First-principles data

- rock salt cesium fluoride: DFT (PBEsol) B_0 26 GPa; vs experiment: bulk modulus 25 GPa (295 K, average of room-temperature measurements in Landolt-Börnstein)
- zinc blende indium phosphide: GFN1-xTB (tight binding) V/N 26.7 Å^3/atom; vs experiment: volume 25.03 Å³/atom (diffraction)
- rock salt hafnium carbide (space group Fm3̄m): DFT (PBE) VRH Poisson's ratio 0.194, v_L (polycrystal) 6.218 km s⁻¹, transverse acoustic velocity v_T in polycrystalline form 3.830 km s⁻¹, Θ_D (elastic) 541.6 K; vs experiment: Poisson's ratio 0.166 (NaCl type, 298 K, sample density 11.94 g/cm3, not fully dense), Debye temperature 553 K (from elastic constants, per gram-atom basis, average or preferred value)
- platinum (space group Fm3̄m): DFT (PBEsol) electronic DOS in a window of about ±0.2 eV centered on the Fermi energy 1.784 states/eV per atom, Fermi-surface average of v_F 4.312 10⁵ m/s, direction-averaged Drude plasma frequency 8.883 eV, bulk resistivity × MFP, directional mean 3.454 10⁻¹⁶ Ω m²; vs experiment: plasma energy 5.15 eV (Drude fit by eye to infrared optical constants)
- diyttrium carbide (space group R3̄m), +3% strain applied along the [0001] axis: PET-OMat-S (machine-learned potential) (remark: without LO-TO splitting) top zone-centre optical mode 374 cm-1
- AlB2-type scandium diboride (space group P6/mmm): DFT (PBEsol) electronic DOS in a window of about ±0.2 eV centered on the Fermi energy 0.307 states/eV per atom, Fermi-surface average of v_F 6.080 10⁵ m/s, Voigt–Reuss–Hill shear modulus 202.3 GPa, Hill-averaged Young's modulus 454.3 GPa, stiffness matrix element C11 512.4 GPa, stiffness matrix element C12 50.41 GPa; vs experiment: Young's modulus 480 GPa (experiment quoted from Levchenko et al.)
- LiGaSb (space group P6₃mc), lattice fixed to that of LiGaGe: DFT (PBEsol) (remark: doubtful) mean NN distance 2.564 Å
- strontium subnitride (space group R3̄m), lattice fixed to that of Ca₂N: DFT (PBEsol) calculated energy band gap 0.00 eV
- Sc₂InN₃ (space group I4/mmm): DFT (PBEsol) B_0 200 GPa
- lithium zirconium nitride (space group P3̄m1), +1% strain applied along the [112̄0] axis: PET-OMat-S (machine-learned potential) strain energy 1.015 meV atom⁻¹, uniaxial tensile stress (negative in compression) 3.152 GPa
- fluorite-type cobalt disilicide (space group Fm3̄m), -1% strain applied along the [110] axis: DFT (r2SCAN) (remark: without LO-TO splitting) top zone-centre optical mode 353 cm-1
- Cu3TaSe4 (space group P-43m): PET-OMAD-S (machine-learned potential) V/N 21.9 Å^3/atom
- LuNi2B2C (space group I4/mmm): PET-OMAD-S (machine-learned potential) V/N 10.3 Å^3/atom
- TaAl3 (space group I4/mmm), on the lattice of HfAl3: WC calculated energy band gap 0.00 eV; vs experiment: unstrained TaAl3 (I4/mmm): band gap 0 eV (metallic, no gap)
- cubic BAs (space group F-43m), +2.4% uniaxial strain along [111]: GFN1-xTB (tight binding) softest optical mode frequency at q = 0 (negative if unstable) 668.4 cm-1
- alpha-tantalum hemicarbide (space group P3̄m1): DFT (r2SCAN) electronic DOS in a window of about ±0.4 eV centered on the Fermi energy 0.241 states/eV per atom, direction-averaged Drude plasma frequency 3.809 eV, basal-plane Drude plasma energy ħω_p 3.664 eV, Drude plasma energy ħω_p along the c axis 4.083 eV, bulk resistivity × MFP, directional mean 22.42 10⁻¹⁶ Ω m², basal-plane ρλ 24.09 10⁻¹⁶ Ω m²